First-principles data

r²SCAN gives VIr₃ [Pm3̄m, No. 221] (at a pressure of 9 GPa) (remark: without LO-TO splitting) a highest zone-center phonon of 194 cm⁻¹.
r²SCAN gives ordered GaP₀.₂₅As₀.₅Sb₀.₂₅ [I4̄, No. 82] (-1% strain applied along the [110] axis) (remark: without LO-TO splitting) a highest zone-center phonon of 341 cm⁻¹.
HSE06 predicts that CaZnGa₆ [P4/mmm, No. 123] has a lowest optical phonon at the zone centre (negative if imaginary) of -55.08 cm⁻¹.
In experiments on KNbO3 (Amm2), the volume is 12.94 Å³/atom (diffraction). LDA predicts that potassium niobium oxide [Amm2, No. 38] has a volume of 12.4 Å³ per atom.
When ZnS (P63mc) is measured, the band gap is 3.91 eV (2H, 2 K, gap at Gamma). HSE06 predicts that hexagonal zinc sulphide has a theoretical smallest direct gap of 3.457 eV.
Measurements on unstrained Bi2Se2Te (R-3m) find a volume of 29.43 Å³/atom (diffraction). HSE06+D3(BJ) gives tetradymite-type Bi₂Se₂Te ((0001) plane strained biaxially by -0.75%) a volume of 28.7 Å³ per atom.
r²SCAN gives Fr₅CuO₂Te [P4/mmm, No. 123] a volume of 40.3 Å³ per atom.
HSE06 gives Cs₃K₂AgSb₂ [R3̄m, No. 166] ((0001) plane strained biaxially by -3%) a lowest optical phonon at the zone centre (negative if imaginary) of 39.03 cm⁻¹.